Computed values

monoclinic LaYTa₂O₈ [No. 3] by LDA => a 5.167 Å, lattice parameter b 5.488 Å, cell parameter along the c axis 5.343 Å
calcite-type scandium borate [No. 167], nitrogen incorporated on the oxygen sublattice, 8.33% N substitution by r²SCAN => a 4.797 Å, cell parameter along the c axis 15.39 Å, mean dopant–nearest-neighbour distance 1.439 Å, relative variation of the volume per atom 1.199 %
cubic perovskite KTO, nitrogen incorporated on the oxygen sublattice, 16.7% N substitution by r²SCAN => a 4.020 Å, mean dopant–neighbour distance over the 2 closest atoms 2.053 Å, relative variation of the volume per atom 2.263 %
rock-salt silver(I) chloride by r²SCAN => a 5.541 Å, volumetric mass density 5.596 g/cm³, average distance from each atom to its closest neighbor 2.770 Å, closest atom–atom distance 2.770 Å [experiment: a = 5.55 Å (cubic), density 5.6 g/cm³ (cerargyrite)]
MoSSe [P-6m2], P substituting for S, 25% P by PBE+D3(BJ) => a 3.217 Å, cell parameter along the c axis 12.16 Å, mean dopant–neighbour distance over the 3 closest atoms 2.435 Å, relative variation of the volume per atom -1.324 %
tetragonal Na₅CoSO₂ [No. 123] by PBE => a 4.630 Å, cell parameter along the c axis 8.030 Å [experiment: a = 4.598, c = 8.056 Å (diffraction)]
tetragonal ordered GaP₀.₈As₀.₂ [No. 82] by PBE => a 8.776 Å, cell parameter along the c axis 5.551 Å, volumetric mass density 4.253 g/cm³, average distance from each atom to its closest neighbor 2.393 Å, average bond length from P to its 4 closest atoms 2.388 Å
trigonal Co₂AlPb₂ [No. 164] by LDA => a 3.984 Å, cell parameter along the c axis 6.607 Å, volumetric mass density 10.22 g/cm³, average distance from each atom to its closest neighbor 2.510 Å, closest atom–atom distance 2.386 Å
trigonal Ta₂NbC₃ [No. 164] by LDA => a 3.118 Å, cell parameter along the c axis 7.644 Å
tetragonal SrCa₂F₆ [No. 139], indium incorporated on the calcium sublattice, 10% In substitution by r²SCAN => a 3.934 Å, cell parameter along the c axis 16.78 Å, mean dopant–neighbour distance over the 8 closest atoms 2.431 Å, relative variation of the volume per atom 0.719 %
Nb4AsP3 [Pmm2], Si substituting for As, 1 in 4 by PBE => a 3.361 Å, lattice parameter b 3.386 Å, cell parameter along the c axis 11.49 Å, mean dopant–neighbour distance over the 6 closest atoms 2.589 Å, relative variation of the volume per atom -0.255 %
rhombohedral GaAlO₃ [No. 161], germanium incorporated on the aluminum sublattice, 12.5% Ge substitution by PBEsol => a 4.928 Å, cell parameter along the c axis 13.28 Å, mean dopant–neighbour distance over the 6 closest atoms 2.023 Å, relative variation of the volume per atom 2.188 %
monoclinic BaMoP₂O₈ [No. 12] by PBEsol => a 8.370 Å, lattice parameter b 5.268 Å, cell parameter along the c axis 7.726 Å, volumetric mass density 4.136 g/cm³, average distance from each atom to its closest neighbor 1.678 Å, angle between the a and c axes of the conventional cell 93.94 degrees [experiment: a = 8.211, b = 5.276, c = 7.816 Å (diffraction structure refinement, on the paper's own axes)]
triclinic ordered Ge₀.₃₇₅Si₀.₆₂₅ [No. 1] by PBEsol => a 3.906 Å, lattice parameter b 6.398 Å, cell parameter along the c axis 7.360 Å
In4NPAs2 [P1] by PBE => a 4.126 Å, lattice parameter b 7.153 Å, cell parameter along the c axis 7.181 Å
tetragonal CoAgAl₂ [No. 123], germanium incorporated on the aluminum sublattice, doped with 6.25% germanium, biaxially strained by -2.4% in the ordered crystal's own (001) plane by PBEsol => a 2.786 Å, cell parameter along the c axis 6.988 Å, mean dopant–neighbour distance over the 4 closest atoms 2.404 Å, relative variation of the volume per atom 0.495 %
KMgBi, (100) thin film, ~7 Å thick, indexed on the ordered crystal's axes by PBEsol => a 4.870 Å, lattice parameter b 8.349 Å, average distance from each atom to its closest neighbor 3.114 Å, separation of the outermost nuclei along the surface normal 5.193 Å
trigonal Mg₃Zn₃S₅Se [No. 156], gallium incorporated on the zinc sublattice (site 1 of 3), site fraction 1/12 by PBEsol => a 3.939 Å, cell parameter along the c axis 19.28 Å, mean dopant–neighbour distance over the 4 closest atoms 2.442 Å, relative variation of the volume per atom 0.893 %
cubic Ru (ruthenium metal) [No. 225] by PBEsol => a 3.769 Å, volumetric mass density 12.54 g/cm³, average distance from each atom to its closest neighbor 2.665 Å, closest atom–atom distance 2.665 Å [experiment: Ru (hcp, P63/mmc): density 12.1 g/cm³]
tetragonal ordered Mg₀.₅Cd₀.₅O [No. 115], aluminum incorporated on the magnesium sublattice, site fraction 1/8 by PBEsol => a 3.358 Å, cell parameter along the c axis 4.908 Å, mean dopant–neighbour distance over the 4 closest atoms 1.803 Å, relative variation of the volume per atom -0.650 %
tetragonal Te (tellurium) [No. 123] by PBEsol => a 3.157 Å, cell parameter along the c axis 3.136 Å
zinc-blende boron arsenide by PBE => a 4.809 Å [experiment: a = 4.777 Å]
B20 RuGe [P213] by PBE => a 4.891 Å [experiment: a = 4.85 Å (cubic)]
rhombohedral TiZrCN [No. 160], tin incorporated on the titanium sublattice, 14.3% Sn substitution by r²SCAN => a 3.195 Å, cell parameter along the c axis 15.56 Å, mean dopant–neighbour distance over the 6 closest atoms 2.261 Å, relative variation of the volume per atom 2.025 %
monoclinic InAlO₃ [No. 9] by PBE => a 9.874 Å, lattice parameter b 6.128 Å, cell parameter along the c axis 5.445 Å, volumetric mass density 4.091 g/cm³, average distance from each atom to its closest neighbor 1.839 Å, angle between the a and c axes of the conventional cell 110.7 degrees
monoclinic Hf₂W₂N₅ [No. 12] by PBEsol => a 9.619 Å, lattice parameter b 4.256 Å, cell parameter along the c axis 6.811 Å, volumetric mass density 13.10 g/cm³, average distance from each atom to its closest neighbor 2.096 Å, angle between the a and c axes of the conventional cell 133.7 degrees
trigonal ordered Hf₀.₅Zr₀.₅Br₁.₅Cl₁.₅ [No. 157] by PBE+D3(BJ) => a 6.596 Å, cell parameter along the c axis 6.070 Å
trigonal ordered Hf₀.₅Zr₀.₅SeTe [No. 156], tantalum incorporated on the hafnium sublattice, site fraction 1/4 by PBE+D3(BJ) => a 3.759 Å, cell parameter along the c axis 12.70 Å, mean dopant–neighbour distance over the 6 closest atoms 2.719 Å, relative variation of the volume per atom -2.011 %
rhombohedral TaVC₂ [No. 166] by PBE => a 3.076 Å, cell parameter along the c axis 14.87 Å, volumetric mass density 10.46 g/cm³, average distance from each atom to its closest neighbor 2.149 Å, closest atom–atom distance 2.131 Å
tetragonal ordered Hg₀.₅Zn₀.₅Te [No. 115], bismuth incorporated on the tellurium sublattice, 5% Bi substitution by PBE => a 4.515 Å, cell parameter along the c axis 6.484 Å, mean dopant–neighbour distance over the 4 closest atoms 2.783 Å, relative variation of the volume per atom 0.165 %
orthorhombic TiTa [No. 65] by PBEsol => a 3.225 Å, lattice parameter b 4.576 Å, cell parameter along the c axis 4.608 Å, volumetric mass density 11.18 g/cm³, average distance from each atom to its closest neighbor 2.799 Å, closest atom–atom distance 2.799 Å
In3GaP4 [R3m] by PBEsol => a 4.081 Å, cell parameter along the c axis 40.08 Å, volumetric mass density 4.636 g/cm³, average distance from each atom to its closest neighbor 2.471 Å, closest atom–atom distance 2.354 Å